Simulation summary

In experiments on Pb2TiO(SeO3)2ClF (P21), the band gap is 3.34 eV (monoclinic). We ran r2SCAN on Pb2TiO(SeO3)2ClF [P2_1] and found that its bandgap (r2SCAN, SOC not included) is 2.79 eV.
We ran r2SCAN on C10H16Cl4Se [C2/c] and found that its bandgap (r2SCAN, SOC not included) is 3.87 eV.
When NaCaPS4 [P2_1/m] is calculated with r2SCAN, the bandgap (r2SCAN, SOC not included) is 2.86 eV.
We ran r2SCAN on C16H20Cl2N4O4 [C2] and found that its bandgap (r2SCAN, SOC not included) is 3.75 eV.
When Th2O(AsO3)(AsO4) [Cm] is calculated with r2SCAN, the bandgap (r2SCAN, SOC not included) is 3.81 eV.
We ran r2SCAN on TlCuThTe3 [Cmcm] and found that its bandgap (r2SCAN, SOC not included) is 1.39 eV.
Experimentally, Bi3SbO7 (P-1) has a band gap of 2.71 eV (powder, UV-vis diffuse reflectance). We ran r2SCAN on Bi3SbO7 [P-1] and found that its bandgap (r2SCAN, SOC not included) is 2.84 eV.
When BaNbAsO6 [P312] is calculated with r2SCAN, the bandgap (r2SCAN, SOC not included) is 2.63 eV.
We ran r2SCAN on AgScS2 [P3m1] and found that its bandgap (r2SCAN, SOC not included) is 1.83 eV.
We ran r2SCAN on Rb4CdF6 [R-3c] and found that its bandgap (r2SCAN, SOC not included) is 5.43 eV.
We ran r2SCAN on PaON [F-43m] and found that its bandgap (r2SCAN, SOC not included) is 2.41 eV.
When InAs3O9 [Cc] is calculated with r2SCAN, the bandgap (r2SCAN, SOC not included) is 3.35 eV.
We ran r2SCAN on C12H20Cl2N2O2Pd [P2_1] and found that its bandgap (r2SCAN, SOC not included) is 2.53 eV.
When KAc2PaSe6 [R3] is calculated with r2SCAN, the bandgap (r2SCAN, SOC not included) is 1.93 eV.
We ran r2SCAN on InTeI [P2_1/c] and found that its bandgap (r2SCAN, SOC not included) is 1.98 eV.
We ran r2SCAN on Rb2SrCeTe4 [P2/m] and found that its bandgap (r2SCAN, SOC not included) is 0.58 eV.